ZrPtS2Se2, sheet, +3% uniaxial strain along a shortest lattice vector by r²SCAN (remark: doubtful) => electron affinity χ 5.32 eV
SnCO<sub>4</sub> (I-4), biaxially strained by -1.2% in the (001) plane by PBE0@PBE => computed minimum direct band gap 5.651 eV
Na<sub>2</sub>Li<sub>2</sub>OTe (R-3m) by HSE06@PBE => computed minimum direct band gap 1.333 eV
HfSeN<sub>2</sub>S (I-4m2) by PET-MAD-S 1.6 (machine-learned potential) (remark: without LO-TO splitting) => ω<sub>max</sub>(Γ) 678 cm-1
intermetallic CaMnBi<sub>2</sub> (I-4m2), under uniaxial strain of +4.5% in the [100] direction, other dimensions fixed by GGA-PBE => magnetic moment 0.00 μ_B/atom
antifluorite Mg<sub>2</sub>Ge by PET-OMAD-S (machine-learned potential) => V/N 21.4 Å³/atom
bcc Fe (Im-3m), +1.5% biaxial strain in the (111) plane by GGA-PBEsol (remark: doubtful) => E<sub>strain</sub> 6.488 meV/atom
ordered Cd<sub>0.5</sub>Hg<sub>0.5</sub>Se<sub>0.25</sub>Te<sub>0.75</sub> (R3m) by r²SCAN+D3(BJ) => computed E<sub>gap</sub> 0.00 eV
Pb<sub>3</sub>ZrTi<sub>2</sub>O<sub>9</sub> (lead zirconium titanium oxide) (P4mm), biaxially strained by +2.4% in the (100) plane by GGA-PBE => effective mass of electrons 1.05 m_0
willemite-II Si<sub>3</sub>N<sub>4</sub>, biaxially strained by -3% in the (110) plane by GGA-PBEsol => lowest zone-center optical phonon frequency (negative if imaginary) 263.0 cm-1, mean electronic dielectric constant ε<sub>∞</sub> 4.696, long-wavelength index of refraction (isotropic average) 2.167 [measured: unstrained Si3N4 (P63/m): electronic permittivity 4; unstrained Si3N4 (phase not stated): refractive index 2 (at 500 nm)]
Ti<sub>2</sub>O<sub>3</sub> (titanium oxide) (R-3c) by DFT-LDA => length of lattice vector a 4.992 Å, c lattice constant 13.76 Å, density 4.822 g/cm^3, mean NN distance 1.979 Å [measured: a = 5.16, c = 13.57 Å, density 4.57 g/cm³ (corundum type, X-ray diffraction)]
BiSbSeTe<sub>2</sub>, free-standing 2D crystal by GGA-PBE => length of lattice vector a 4.284 Å, unit-cell edge length b 7.441 Å, mean NN distance 2.994 Å, thickness d from the bottommost to the topmost atom 7.205 Å